First-principles data

r²SCAN+rVV10 run on β-GaS (space group P63/mmc), at 300 K finished: lattice thermal conductivity = 28 W/(m K), isotopically pure lattice thermal conductivity = 30 W/(m K), lattice thermal conductivity in 100 nm grains = 12 W/(m K), lattice thermal diffusivity = 16 mm²/s, isochoric heat capacity = 1.72 MJ/(m³ K), heat capacity weighted anharmonic linewidth percent of frequency = 0.47; vs observed: thermal conductivity 10 W/(m K) (single crystal, in the basal plane, 295 K, steady-state heat flow)
r²SCAN + spin-orbit coupling run on AgScSe3Sr (space group P21/m) (remark: The undoped crystal's own electrons and holes change the coefficient by 10 μV/K or more up to 10¹⁸ per cm³ at 900 K, and the second set's often at heavier doping and lower temperature too. Those values hang on the gap, and on giving electrons and holes the same relaxation time. r2SCAN usually makes a gap too narrow. HSE06 gives these bands a gap of 1.40 eV) finished: undoped carriers of each sign (600 K) = 1.1e+16 per cm³, undoped carriers of each sign (900 K) = 3.9e+17 per cm³
r²SCAN+rVV10 run on Cs2LiPuI6 (space group C2/m) finished: mean on site force constant (Cs) = 12 N/m, mean on site force constant (Li) = 18 N/m, mean on site force constant (Pu) = 129 N/m, mean on site force constant (I) = 42 N/m
DFT-r2SCAN run on AlAs3Ca3 (space group Pnma) finished: highest mode slope = 5.1 cm-1/GPa, highest mode Gruneisen parameter = 0.71, least Gruneisen parameter of modes from 50 cm-1 = 0.3, bulk modulus = 49 GPa
DFT-r2SCAN run on O7Pt2Tl2 (space group Fd-3m), at 600 K finished: cubic forces at classical thermal displacements percent of harmonic = 17, four phonon percent of heat carrying phonons scattering = 11, tunnelling percent of conductivity = 9
DFT-r2SCAN run on B3ClO9Sr5 (space group C2221) finished: highest polar longitudinal frequency = 1357 cm-1
r²SCAN + spin-orbit coupling run on Ba3Ti3O6(BO3)2 (space group P-62m), holes (remark: The holes are so heavy that they may hop rather than move in bands, which the calculation assumes) finished: Seebeck coefficient at 600 K (doping 1e+18 per cm³) = 818 μV/K, Seebeck coefficient at 600 K (doping 1e+19 per cm³) = 619 μV/K, Seebeck coefficient at 600 K (doping 1e+20 per cm³) = 421 μV/K, Seebeck coefficient at 600 K (doping 1e+21 per cm³) = 222 μV/K
DFT-r2SCAN run on SrNiC2 (space group Amm2) finished: largest shear thickness coupling k2 = 0.7 %, largest clamped film e31f = 0.73 C/m², largest harvesting figure = 3.4 GPa
DFT-r2SCAN run on GeO12S3Zn (space group R3c) finished: highest polar longitudinal frequency = 1316 cm-1
DFT-r2SCAN run on B2Dy2Na2O10Te (space group P21/c), at 300 K finished: lattice thermal conductivity (a) = 2.5 W/(m K), lattice thermal conductivity (b) = 3.5 W/(m K), lattice thermal conductivity (c) = 3.9 W/(m K)
DFT-r2SCAN run on MgNb4O10 (space group P1) (remark: signs depend on the cell's orientation) finished: piezoelectric stress coefficient (e31) = 0.07 C/m², piezoelectric stress coefficient (e32) = 0.12 C/m², piezoelectric stress coefficient (e33) = -0.46 C/m², piezoelectric stress coefficient (e34) = 0.07 C/m², piezoelectric stress coefficient (e35) = 0.31 C/m², piezoelectric stress coefficient (e36) = 0.26 C/m²
r²SCAN+U and HSE06 run on Co(SO4)F (space group P-1) finished: static dielectric constant = 9.8
PBEsol + spin-orbit coupling run on Ba2Bi3 (space group Immm) finished: superconducting gap = 0.21 meV, gap spread = 59 %, London penetration depth = 78 nm, coherence length = 360 nm, Sommerfeld coefficient with phonon enhancement = 8.7 mJ/(K² mol of formula units), states of both spins at Fermi level = 0.44 per eV per atom
DFT-r2SCAN run on AlBa2InO5 (space group P63/mmc) finished: bulk modulus = 108 GPa
DFT-r2SCAN run on Ga2GeS (space group I-42d), at 300 K finished: frequency below which heat is carried (50%) = 47 cm-1, frequency below which heat is carried (90%) = 114 cm-1
DFT-r2SCAN run on HO5SSm (space group P21/c) finished: electron Frohlich coupling = 5.15, electron polaron binding = 305 meV, mean longitudinal polar phonon = 54 meV